crystal; symmetry; case; theory; remark; result; experimental value
trigonal GaAl2Sb3 (gallium aluminum antimonide); P3m1, no. 156; P3m1 order with 33% unlike pairs; hybrid DFT (HSE06); -; "mass density 4.635 g cm⁻³; average nearest-neighbour interatomic distance 2.664 Å; cell parameter a 4.342 Å; lattice constant c 21.46 Å"; -
triclinic CoAg2Sb8 (cobalt silver antimonide); P-1, no. 2; on the lattice of CoNi2Sb8; hybrid DFT (HSE06); -; theoretical electronic band gap 0.00 eV; -
monoclinic CaZrTi2O7 (calcium zirconium titanium oxide); C2, no. 5; -; hybrid DFT (HSE06); -; electron effective mass 2.26 m0; -
4H-GaSe; -; +1.2% shear strain between [11-20] and [0001]; r2SCAN+D3(BJ); -; electron effective mass 0.14 m0; unstrained GaSe (phase not stated): electron mass = 0.17 m_e (in the basal plane, direct-gap conduction band minimum)
Hf4O5; I4/m; -; DFT (r2SCAN); -; average volume per atom 11.8 Å3/atom; -
monoclinic ordered Ga0.5In1.5NSb; Pm, no. 6; -; DFT (r2SCAN); -; average volume per atom 21.3 Å3/atom; -
cubic Ta; Fd-3m, no. 227; -; SevenNet-l3i5 (machine-learned potential); -; "VRH shear modulus G 57.47 GPa; E_VRH 158.2 GPa; stiffness matrix element C11 271.8 GPa; stiffness matrix element C12 184.2 GPa; stiffness matrix element C44 68.95 GPa; ν_VRH 0.377"; "Ta (Im-3m): shear modulus = 68.9 GPa (fiber), Young's modulus = 190 GPa (wire, 0.08 mm diameter); Ta (body-centered cubic, Im-3m): Poisson's ratio = 0.35"
monoclinic Sr2Bi2O7 (strontium bismuth oxide); C2/m, no. 12; -; DFT (r2SCAN); -; electron effective mass 0.50 m0; -
cubic Ag2IrBr6 (silver iridium bromide); Fm-3m, no. 225; -; PET-OMat-S (machine-learned potential); without LO-TO splitting; highest-frequency Γ mode without LO–TO splitting 236 1/cm; -
monoclinic intermetallic Fe2Pd5; C2/c, no. 15; -0.8% uniaxial strain along [010]; DFT (PBEsol); -; magnetic moment per atom 1.13 Bohr magnetons per atom; -
bromoform (CHBr3); P63, no. 173; at 2 GPa; HSE06+D3; -; change in cell volume -18.62 %; -
orthorhombic ordered MnSe0.5Te0.5; Pmmn, no. 59; +3% biaxial strain in the (001) plane; DFT (r2SCAN); not the ground state; average volume per atom 23.8 Å3/atom; -
tetragonal intermetallic HfTiCu; P4/nmm, no. 129; -0.75% biaxial strain in the (110) plane; DFT (r2SCAN); -; "cell parameter a 3.066 Å; lattice constant c 10.65 Å; mass density 9.616 g cm⁻³; average nearest-neighbour interatomic distance 2.703 Å; shortest center-to-vertex distance in the Hf coordination polyhedron 2.838 Å; d_max from Hf to its first coordination shell 3.372 Å"; -
rhombohedral Sc3Ag3VTe8 (scandium silver vanadium telluride); R-3m, no. 166; at 3 GPa; DFT (PBEsol); -; change in cell volume -4.912 %; -
trigonal NbW2MoS8 (niobium tungsten molybdenum sulfide); P3m1, no. 156; +1.2% uniaxial strain along [1-100]; hybrid DFT (HSE06); -; mean density of states in a window of roughly ±0.4 eV centred on EF 0.169 states/eV per atom; -
monoclinic In2Hf2O7 (indium hafnium oxide); C2/m, no. 12; -; r2SCAN+rVV10; -; theoretical direct band gap 3.146 eV; -
tetragonal NbSbTe; P4/nmm, no. 129; -; LDA (VWN); -; mean density of states in a window of roughly ±0.2 eV centred on EF 1.070 states/eV per atom; -
monoclinic PbRuO3 (lead ruthenium oxide); P21/m, no. 11; at 8 GPa; HSE06+D3; -; "cell parameter a 6.292 Å; b lattice parameter 3.120 Å; lattice constant c 6.427 Å; mass density 9.720 g cm⁻³; average nearest-neighbour interatomic distance 2.014 Å; shortest center-to-vertex distance in the Pb coordination polyhedron 2.301 Å"; -
orthorhombic CoNi3Si8 (cobalt nickel silicide); Cmmm, no. 65; -; DFT (r2SCAN); -; mean density of states in a window of roughly ±0.4 eV centred on EF 0.167 states/eV per atom; -
V4AlGa; Cmmm; -; DFT (r2SCAN); -; average volume per atom 13.9 Å3/atom; -
C4H10Se; P21; at 3 GPa; r2SCAN+D3(BJ); without LO-TO splitting; highest-frequency Γ mode without LO–TO splitting 3171 1/cm; -
rhombohedral intermetallic AgCu2Bi4; R-3m, no. 166; -; DFT (PBEsol); -; B0 73 GPa; -
tetragonal intermetallic TiAl2; I41/amd, no. 141; -; DFT (PBEsol); -; theoretical electronic band gap 0.00 eV; -
Cu2HgSnSe4; Amm2; -; MACE-MPA-0 (machine-learned potential); -; configurational energy (I-42m ordering taken as zero) 37.10 meV atom⁻¹; -
tetragonal In3P2As; I-4m2, no. 119; -; DFT (PBEsol); -; average volume per atom 26.3 Å3/atom; -
orthorhombic ordered Ga0.2In0.6Al0.2N; Imm2, no. 44; -; SevenNet-l3i5 (machine-learned potential); without LO-TO splitting; highest-frequency Γ mode without LO–TO splitting 653 1/cm; -
cubic perovskite BaFeO3; -; +1.2% uniaxial strain along [001]; DFT (r2SCAN); -; average volume per atom 12.3 Å3/atom; unstrained BaFeO3 (R3m): volume = 13.08 Å³/atom (293 K, diffraction)
Y2MnZrS6; R3; -0.8% biaxial strain in the (10-10) plane; hybrid DFT (HSE06); -; "lattice constant c 17.73 Å; mass density 3.763 g cm⁻³; average nearest-neighbour interatomic distance 2.561 Å; shortest center-to-vertex distance in the Zr coordination polyhedron 2.516 Å; d_max from Zr to its first coordination shell 2.612 Å; strain component in the direction normal to (10-10) 0.830 %"; -
MnRu2Li; R-3m; at 6 GPa; PBEsol+DMFT; -; theoretical electronic band gap 0.00 eV; -
triclinic Li2MgI4 (lithium magnesium iodide); P-1, no. 2; -; GW (G0W0@r2SCAN); -; theoretical electronic band gap 4.42 eV; -
COS; R3m; at 2 GPa; DFT (LDA); without LO-TO splitting; highest-frequency Γ mode without LO–TO splitting 2037 1/cm; COS (R3m): highest zone-centre phonon = 2004 cm⁻¹ (film, 65 K, infrared transmission at normal incidence)
trigonal intermetallic Ag2PdSn; P3m1, no. 156; -; PET-OMat-S (machine-learned potential); -; B0 77 GPa; -